Calculated properties

LDA run on La2NiSn [Pnma] finished: density of electronic states g(E) within roughly 0.4 eV on either side of the Fermi level = 0.850 states/eV per atom
r²SCAN+D3(BJ) run on RbVOCl4 [C2] finished: formation energy per atom = -1.87 eV per atom
MACE-MPA-0 (machine-learned potential) run on Co2AuCu2In [P3m1], at 16 GPa finished: cell volume per atom = 13.0 Å3/atom
SevenNet-0 (machine-learned potential) run on LaZn3O4 [No. 223] (remark: without LO-TO splitting) finished: ω_max(Γ) = 427 1/cm
rVV10 run on C14H14N4O6 [P-1], +3% uniaxial strain along [100] finished: min. optical phonon freq. at Γ (imag. as negative) = 43.19 1/cm
r²SCAN+rVV10 run on BiCrBr6 [C2] finished: cell volume per atom = 31.1 Å3/atom
rev-vdW-DF2 run on TaTi3Al8 [No. 8] finished: density of electronic states g(E) within roughly 0.4 eV on either side of the Fermi level = 0.442 states/eV per atom
SCAN+rVV10 run on Mn2Au5 [No. 12], no spin finished: cell volume per atom = 15.5 Å3/atom [measured: Mn2Au5 (C2/m): volume = 16.67 Å³/atom (diffraction)]